| crystal | symmetry | case | method | remark | result | experiment |
|---|---|---|---|---|---|---|
| BaEuRu4Al6 | P6/mmm | - | GGA-PBEsol | - | magnetization M 0.62 μB per atom | - |
| diamond (C) | - | -1% (111) biaxial strain | GW (G₀W₀@PBE) | - | calculated bandgap energy 5.58 eV | unstrained C (diamond, Fd-3m): band gap 5.5 eV (300 K) |
| rhombohedral LaBiFe2O6 | #146 | - | GGA-PBE | - | unit-cell parameter a 5.618 Å; unit-cell edge length c 13.79 Å; D_calc 7.344 g/cm3; nearest-neighbor distance averaged over all atoms 2.047 Å; minimum first-shell distance around Fe 1.939 Å; maximum first-shell Fe–neighbour separation r_max 2.155 Å | - |
| Ni5AgSn2 | Amm2 | - | PET-OMat-S (machine-learned potential) | - | volume per atom 13.9 Å³ per atom | - |
| hexagonal ZrCrN2 | #187 | - | PET-OMat-S (machine-learned potential) | without LO-TO splitting | highest optical phonon frequency at Γ 596 cm-1 | - |
| layered hexagonal ScN | - | - | HSE | - | calculated lowest direct bandgap 2.286 eV | ScN (rock-salt, Fm-3m): smallest direct gap 2.1 eV |
| B1 NaCl | - | - | PET-OMAD-S (machine-learned potential) | without LO-TO splitting | highest optical phonon frequency at Γ 166 cm-1 | NaCl (Fm-3m): highest zone-centre phonon 164 cm⁻¹ (film, far-infrared transmission) |
| rhombohedral TiCrO3 | #155 | +1% (0001) biaxial strain | GGA-PBE | - | magnetization M 0.40 μB per atom | - |
| Si4GeC3 | Cm | +0.75% uniaxial strain along [010] | revPBE | - | DOS within ~0.2 eV of E_F 0.121 states/eV per atom | - |
| tetragonal GeSiS4 | #82 | +1.2% uniaxial strain parallel to [110] | WC | - | E_strain 0.181 meV atom⁻¹; uniaxial stress (tension positive) 0.208 GPa | - |
| rhombohedral LiNbSe3 | #167 | - | r²SCAN | - | volume per atom 22.6 Å³ per atom | - |
| monoclinic V3Hf2Ta3C8 | #6 | - | GGA-PBEsol | - | volume per atom 10.6 Å³ per atom | - |